Computed values

Calculations on Li2Ca3MgSi2N6 [C2/m] with HSE06 yield a computed band gap of 3.9 eV.
Calculations on KLa2AgS4 [Cmcm] with HSE06 yield a computed band gap of 2.4 eV.
With r2SCAN, we obtain for Mg2SnN [P63/mmc] a computed band gap of 0.0 eV.
With r2SCAN+rVV10, we obtain for BaSn4Sb2 [R-3m] a computed band gap of 0.0 eV.
Calculations on MgCd2Br6 [C2/m] with HSE06 yield a computed band gap of 4.2 eV.
Calculations on Ba2AsSe4 [P21/m] with HSE06 yield a computed band gap of 0.0 eV.
With r2SCAN+rVV10, we obtain for C7H10NO5P [P-1] a computed band gap of 3.7 eV.
With HSE06, we obtain for Ba8P5At [I-4] a computed band gap of 1.8 eV.
Calculations on CsK2NbO4 [I-42m] with HSE06 yield a computed band gap of 5.5 eV.
With HSE06, we obtain for BaH2I [Fmmm] a computed band gap of 3.9 eV.
Calculations on K3CrPu2Te6 [C2/m] with r2SCAN+rVV10 yield a computed band gap of 0.2 eV.
Calculations on EuMgPb [Pnma] with HSE06 yield a computed band gap of 0.0 eV.
With HSE06, we obtain for Ca3Ni2Cu2Sb4 [P-3m1] a computed band gap of 0.0 eV.
With HSE06, we obtain for InNbO4 [Cmcm] a computed band gap of 4.9 eV.
Calculations on YBi2F11 [Ibam] with HSE06 yield a computed band gap of 0.0 eV.
With HSE06, we obtain for CaCrO2I [C2/m] a computed band gap of 3.5 eV.
Calculations on SrYBr5 [P2_1/m] with r2SCAN+rVV10 yield a computed band gap of 3.4 eV.
With GW (G0W0@r2SCAN), we obtain for BaTe2O6 [Cmcm] a computed band gap of 4.0 eV.
With HSE06, we obtain for CsRbCeF6 [P-31c] a computed band gap of 5.5 eV.
Calculations on C17H20AlNS [P-1] with HSE06 yield a computed band gap of 3.5 eV.
Calculations on K3AgMo2O8 [P-3m1] with HSE06 yield a computed band gap of 4.8 eV.
Calculations on RbPaPuO6 [Imma] with HSE06 yield a computed band gap of 2.3 eV.
Calculations on ZrSeS [P6_3mc] with HSE06 yield a computed band gap of 1.4 eV. Experiment gives ZrSeS (alloy, P-3m1) a band gap of 1.32 eV (optical absorption).
Calculations on NaSr2InCl8 [P2/m] with r2SCAN+rVV10 yield a computed band gap of 4.0 eV.